Computed values

When CaZn2Al2 (space group P4/mmm) is calculated with MACE-MPA-0 (machine-learned potential), the lowest zone-centre optic mode frequency (negative when imaginary) is 106.8 cm-1.
We ran r2SCAN+rVV10 on InGaAlVAs4 (space group Pm) and found that its maximum local spin moment is 1.967 μB.
When InAl3P2Sb2 (space group P-4m2) is calculated with GW (G0W0 from r2SCAN), the computed smallest direct gap is 1.906 eV.
We ran PET-OMAD-S (machine-learned potential) on Ag2Al2Se3S (space group C2) and found that its vt (polycrystal) is 1.831 km s⁻¹ and its θD from the mean sound velocity is 214.8 K.
We ran PET-OMat-S+D3(BJ) (machine-learned potential) on beta-MoSi2 (space group P6222) (-2.4% biaxial strain in the (10-10) plane) (remark: without LO-TO splitting) and found that its highest phonon wavenumber at q = 0 (without LO–TO splitting) is 474 cm-1. As measured, unstrained MoSi2 (I4/mmm) has a highest zone-centre phonon of 440 cm⁻¹ (Raman scattering).
We ran MACE-MPA-0 (machine-learned potential) on Ag4Cu4BiSb3 (space group P-43m) and found that its shear modulus (VRH average) is 17.96 GPa, its Hill-averaged Young's modulus is 49.51 GPa, its highest phonon frequency at q = 0 for the cell used in the calculation is 160.9 cm-1, its ΔE_mix vs. F-43m AgCuSb and F-43m AgCuBi is 0.818 meV per atom, its Hill-averaged Poisson ratio is 0.379 and its longitudinal acoustic velocity (polycrystalline average) is 3.293 km s⁻¹.
We ran GGA-PBEsol on Mg4TeO7 (space group R3) and found that its formation energy per atom is -1.43 eV per atom.
When Zn2SSe (space group I-42d) is calculated with PET-OMat-S (machine-learned potential), the lowest zone-centre optic mode frequency (negative when imaginary) is 76.58 cm-1.
We ran AM05 on InSbS (space group P21/m) and found that its hole effective mass (harmonic mean over directions) is 0.603 mₑ.
When HfPt2S3Se3 (space group Cm) is calculated with HISS+SOC, the computed band-gap energy is 1.70 eV.
We ran BLYP+U on RuAsO4 (space group I41md) and found that its density of electronic states g(E) within roughly 0.4 eV on either side of the Fermi level is 0.395 states/eV per atom.
When Ag3TaS3Se (space group R3m) is calculated with rMS-RPBEl, the mean atomic volume is 29.0 Å3/atom.
When IrCu3 (space group Pmmm) is calculated with HSE, the formation energy per atom is 0.14 eV per atom.
When Bi3SbS4Te2 (space group Cm) is calculated with PET-OMAD-S+D3(BJ) (machine-learned potential), the shear modulus (VRH average) is 23.41 GPa, the Hill-averaged Young's modulus is 60.35 GPa, the highest phonon frequency at q = 0 for the cell used in the calculation is 247.2 cm-1 and the Hill-averaged Poisson ratio is 0.289.
We ran r²SCAN on Al2In2N2PAs (space group Pmm2) (-1% equibiaxial strain in (100)) and found that its longest Al–neighbour distance in the first coordination sphere is 1.962 Å and its perpendicular strain ε⊥ along the (100) normal is 0.883 %.
We ran HSE on Li2AuCu3 (space group P4/mmm) (remark: without LO-TO splitting) and found that its highest phonon wavenumber at q = 0 (without LO–TO splitting) is 425 cm-1.
When NbZr3C4 (space group Pmmm) (at the lattice parameters of NbTi3C4) is calculated with r²SCAN, the density of electronic states g(E) within roughly 0.2 eV on either side of the Fermi level is 0.202 states/eV per atom.
When LiSrCuF6 (space group P312) (+2.25% strain applied along the [1-100] axis) is calculated with WC, the maximum local spin moment is 1.114 μB.
When NaGeCl3 (space group R3c) (+2.25% (0001) biaxial strain, out-of-plane dimension fixed) is calculated with GAM, the strain energy is 0.698 meV per atom and the ⟨σ∥⟩ (tension positive) is 0.450 GPa.
When Zr2Ni2Sn (space group Cmmm) (-0.75% equibiaxial strain in (010)) is calculated with SevenNet-l3i5 (machine-learned potential) (remark: without LO-TO splitting), the highest phonon wavenumber at q = 0 (without LO–TO splitting) is 224 cm-1.
We ran r²SCAN on Mg2CdZnO4 (space group P-4m2) (+2% equibiaxial strain in (001)) and found that its mean atomic volume is 12.9 Å3/atom.
We ran M05-2X on SiGe (space group P3m1) and found that its computed band-gap energy is 2.62 eV. As measured, Si0.5Ge0.5 (alloy, amorphous) has an optical gap of 1.43 eV (film, hydrogenated a-Si,Ge:H, about 50 at.% Ge, magnetron sputtered, Tauc plot).
When CdSnAsSb (space group R3m) is calculated with r²SCAN (remark: without LO-TO splitting), the highest phonon wavenumber at q = 0 (without LO–TO splitting) is 228 cm-1.
We ran DFT-LDA on Ba2SeS2 (space group C2/m) and found that its computed band-gap energy is 1.47 eV.
We ran r²SCAN on Sr5CaAg4Li2 (space group C2/m) (remark: without LO-TO splitting) and found that its highest phonon wavenumber at q = 0 (without LO–TO splitting) is 276 cm-1.
When Rb2HgSnTe4 (space group I-42m) is calculated with GGA-PBEsol (remark: without LO-TO splitting), the highest phonon wavenumber at q = 0 (without LO–TO splitting) is 183 cm-1.
We ran r2SCAN+D3(BJ)-ATM on In7P2As5 (space group R3m) and found that its formation energy per atom is -0.36 eV per atom.
We ran TM on RbRhTe2 (space group R-3m) (on the lattice of KRhTe2) and found that its computed smallest direct gap is 0.734 eV.
When LaRhSn3 (space group I4mm) is calculated with HSE, the formation energy per atom is -0.79 eV per atom.
We ran HSE on hexagonal FeGe (-3.6% strain applied along the [1-100] axis) and found that its lowest zone-centre optic mode frequency (negative when imaginary) is 94.80 cm-1.
When BaMgCO3F2 (space group P63/m) is calculated with GGA-PBEsol, the elastic constant C33 is 85.79 GPa, the elastic constant C44 is 37.22 GPa, the Hill-averaged Poisson ratio is 0.287, the longitudinal acoustic velocity (polycrystalline average) is 5.024 km s⁻¹, the vt (polycrystal) is 2.747 km s⁻¹ and the θD from the mean sound velocity is 395.2 K.
When Na2HgBr4 (space group Cmmm) is calculated with r²SCAN, the lattice constant a is 8.427 Å, the b-axis length is 11.86 Å, the c is 4.143 Å, the density ρ is 4.540 g/cc, the mean nearest-neighbour distance is 2.876 Å and the mean bond length at the Br site for 4-fold coordination is 2.920 Å.